With r²SCAN, we obtain for a (221)-oriented surface of cubic U3Ge (uranium germanide) (Pm-3m, cubic) a γ_surf of 1.51 J/m2. Calculations on TiNbC2 (R-3m) with r²SCAN yield a volume of 10.7 Å^3/atom. Calculations on cubic Sm3GaC (samarium gallium carbide) (Pm-3m, cubic) with r²SCAN yield an incompressibility of 73 GPa. Calculations on a (210)-oriented surface of orthorhombic ZrSb2 (zirconium antimonide) (Pnma, orthorhombic) with r²SCAN yield a work function φ of 4.37 eV. With r²SCAN, we obtain for monoclinic Hf-Fe compound Hf2Fe7 (C2/m, monoclinic) a minimum anti-site pair energy of 1.86 eV. With r²SCAN, we obtain for the (10-1) surface of HfNb6Mo2 (C2/m) a γ_surf of 2.38 J/m2. With RPBE, we obtain for a tetragonal Fe-Al compound Fe3Al4(001) slab (I4/mmm, tetragonal) a ΔE_H (RPBE) of -0.289 eV. When ScVO4 (I41/amd) is measured, the optical gap is 3.49 eV (77 K, lowest band of the luminescence excitation spectrum) and the density is 3600 kg/m³. With HSE, we obtain for ScVO4 (Cmcm) a computed minimum direct band gap of 4.71 eV, a calculated density of 3.39 g cm⁻³ and a ΔE vs. competing phases of -25 meV per atom.